zirconium chloride (ZrCl4) [P2/c]; MS2; a-axis length: 6.656 Å; b lattice parameter: 7.782 Å; c-axis length: 6.286 Å; interaxial angle β: 107.85 ° [experiment: a = 6.361, b = 7.407, c = 6.256 Å (X-ray diffraction, on the paper's own axes)]